Q: What does GFN1-xTB (tight binding) give for As2B3GaN2 (space group P3m1)?
A: The minimum optical phonon frequency ω_min at the Γ point (imaginary modes negative) is -99.60 cm^-1.

Task: estimate the SevenNet-0+D3(BJ) (machine-learned potential) result for a sheet of PbO (remark: without LO-TO splitting).
Answer: top zone-centre optical mode 456 cm^-1

Task: estimate the PBE+D3(BJ) result for zinc-blende indium monophosphide (space group F-43m) (-1.5% biaxial strain in the (001) plane).
Answer: volume 25.4 Å³/atom
Experimentally, unstrained InP (F-43m) has a volume of 25.41 Å³/atom (diffraction).

Task: estimate the r2SCAN result for the Mn-Pt-Bi compound MnPtBi (space group P42/mmc).
Answer: magnetic moment 1.55 μ_B/atom

Q: What does PBEsol give for VCo2NiSi2 (space group Pmc21) (+2.4% biaxial strain in the (001) plane)?
A: The computed E_gap is 0.00 eV.

Task: estimate the EAM (force field) result for the Fe-Pt-Ni compound FePt2Ni (space group P4/mmm) (remark: not the ground state).
Answer: bulk modulus 212 GPa

Q: What does PET-OMat-S (machine-learned potential) give for MoMn2Si (space group Fm-3m)?
A: The aggregate compressional wave velocity VP is 7.077 km s⁻¹, the transverse wave speed cT in a polycrystalline solid is 3.604 km s⁻¹ and the elastic Debye temperature θD is 524.1 K.

Task: estimate the PET-MAD-S 1.6 (machine-learned potential) result for ordered Sc0.25Al0.75N (space group P-43m).
Answer: volume 11.4 Å³/atom